Simulation summary

According to DFT-PBEsol, CoAg3 in Pmm2 (-1.5% uniaxial strain along [100]) has a unit cell dimension a of 2.688 Å, a b-axis lattice constant of 4.593 Å, a length of lattice vector c of 4.906 Å, a crystal density of 10.49 g cm⁻³, an average distance from each atom to its closest neighbor of 2.688 Å and a minimum first-shell coordination distance d_min of Co of 2.688 Å.

According to DFT-r2SCAN, Na3YBr6 in Fm-3m (at 6 GPa) has an average volume per atom of 28.5 Å^3/atom.

According to SevenNet-0 (machine-learned potential), TiSiC2 in P63mc has a VRH shear modulus G of 67.99 GPa, a modulus of elasticity (Hill average) of 182.5 GPa, a second-order elastic constant C11 of 319.2 GPa, a second-order elastic constant C12 of 161.3 GPa, a second-order elastic constant C13 of 143.4 GPa and a second-order elastic constant C33 of 228.6 GPa.

According to SCAN, ZnCdO2 in P4/mmm (+2.4% biaxial strain in the (100) plane) has a mean density of states in a window of roughly ±0.2 eV centred on EF of 0.069 states/eV per atom, a strain energy of 9.728 meV per atom and an average in-plane stress (tensile positive) of 5.711 GPa.

According to GW (G0W0@PBE), ZnO has a calculated energy band gap of 2.02 eV. In the lab, it shows a band gap of 3.37 eV (wurtzite, bulk).

At the MACE-MPA-0 (machine-learned potential) level, LuGa2AlO6 in R3 shows a lowest zone-centre optic mode frequency (negative when imaginary) of 137.8 cm^-1.

According to LAK, BaCaZr2O6 in P4/mmm (on the lattice of BaSrZr2O6) has a calculated energy band gap of 3.87 eV.

At the PW91 level, AlBN2 in R3m shows a calculated energy band gap of 3.27 eV.

At the r2SCAN+rVV10 level, WPtS4 in I-4, no. 82 shows a calculated energy band gap of 0.00 eV.

According to WC, MnFePtNi in Pmmm, no. 47 (biaxially strained by +2.4% in the (010) plane) has a magnetic moment per atom of 1.75 μB per atom.

At the rigid-ion Morse (force field) level, SnGeSi2O8 in Pmmm, no. 47 shows a lowest zone-centre optic mode frequency (negative when imaginary) of -152.6 cm^-1.

At the PET-MAD-S 1.6+D3(BJ) (machine-learned potential) level, CaF2 in Pnma shows a formation energy from the elements of -4.28 eV atom⁻¹. As measured, CaF2 (Fm-3m) has a formation enthalpy of -4.195 eV/atom (298 K).

According to DFT-PBEsol, cubic Ba2BiTaO6 (under uniaxial strain of +1% in the [111] direction) has a strain energy of 0.395 meV per atom and a stress along the uniaxial loading direction (positive for tension) of 0.798 GPa.

At the MACE-MPA-0 (machine-learned potential) level, paraelectric LiNbO3 in R-3c, no. 167 shows an average volume per atom of 11.2 Å^3/atom. Experimentally, it has a volume of 10.29 Å³/atom (diffraction).

According to GW (G0W0@PBE), InAlO3 in P63/mmc has a calculated energy band gap of 3.79 eV.

According to DFT-PBEsol, KNaWCl6 in F-43m, no. 216 has an average volume per atom of 24.5 Å^3/atom.

According to DFT-r2SCAN, a 2D form of TiSeTe has a mean density of states in a window of roughly ±0.2 eV centred on EF of 0.315 states/eV per atom.

At the DFT-PBEsol level, SnZr2CGe2 in I-4m2, no. 119 shows a formation energy from the elements of 0.03 eV atom⁻¹.

At the DFT-PBE level, MgO (at p = 20 GPa) (remark: without LO-TO splitting) shows a top zone-centre optical mode of 473 cm^-1. As measured, MgO (rocksalt, Fm-3m) at ambient pressure has a highest zone-centre phonon of 396 cm⁻¹ (single crystal, 300 K, infrared spectroscopic ellipsometry).

According to DFT-PBE, MgSiN2 in P-6m2, no. 187 has an average volume per atom of 10.0 Å^3/atom.

At the HSE06@PBE level, high quartz (SiO2) shows a calculated energy band gap of 7.53 eV. When SiO2 (quartz, P3121) is measured, the band gap is 9.0 eV (approximate).

At the DFT-r2SCAN level, RuNiCuAl in P4mm, no. 99 (under uniaxial strain of -2% in the [001] direction) shows a mean density of states in a window of roughly ±0.2 eV centred on EF of 0.940 states/eV per atom and an avg. Fermi velocity vF of 2.705 10⁵ m/s.

According to DFT-PBE, IrNi3GeSi3 in Pm has an Ir-site bond length averaged over the 10 nearest neighbours of 2.579 Å.

At the DFT-PBE level, Ga5AlPAs5 in P3m1 (+0.5% uniaxial strain along [1-100]) shows an average volume per atom of 23.3 Å^3/atom.

At the DFT-PBE level, KYS2 in R-3m, no. 166 (constrained to the KBiS2 lattice) shows a VRH shear modulus G of 23.57 GPa, a modulus of elasticity (Hill average) of 56.95 GPa, a second-order elastic constant C11 of 75.62 GPa, a second-order elastic constant C12 of 17.13 GPa and a second-order elastic constant C13 of 13.22 GPa.

According to PET-OMAD-S+D3(BJ) (machine-learned potential), HfSe2 in Pa-3, no. 205 has a Debye temperature from elastic constants of 217.4 K.

At the LAK level, rock-salt HfN shows a mean density of states in a window of roughly ±0.2 eV centred on EF of 0.301 states/eV per atom, an avg. Fermi velocity vF of 10.95 10⁵ m/s, a VRH shear modulus G of 162.3 GPa, a modulus of elasticity (Hill average) of 407.4 GPa, a second-order elastic constant C11 of 593.2 GPa and a second-order elastic constant C12 of 118.5 GPa. Experimentally, HfN (Fm-3m) has a shear modulus of 202 GPa (cubic), a Young's modulus of 498 GPa (rock salt, orientation average from single-crystal elastic constants), a C11 of 679 GPa (rock salt) and a C12 of 119 GPa (rock salt).

At the EAM (force field) level, TiTaWMo in Cmm2 (+0.8% biaxial strain in the (010) plane) shows an average volume per atom of 16.9 Å^3/atom.

At the PET-OMat-S (machine-learned potential) level, Ge4C in I-4m2, no. 119 shows a lowest zone-centre optic mode frequency (negative when imaginary) of 58.69 cm^-1.

According to DFT-r2SCAN, KScTi2O6 in I-42m, no. 121 has a calculated energy band gap of 2.42 eV.

According to revPBE+D3(BJ), AgIn in P4/mmm, no. 123 has a mean density of states in a window of roughly ±0.2 eV centred on EF of 0.339 states/eV per atom and an avg. Fermi velocity vF of 11.66 10⁵ m/s.

According to DFT-PBE, Co3Au3O8 in R32, no. 155 (remark: doubtful) has a formation energy from the elements of -0.30 eV atom⁻¹.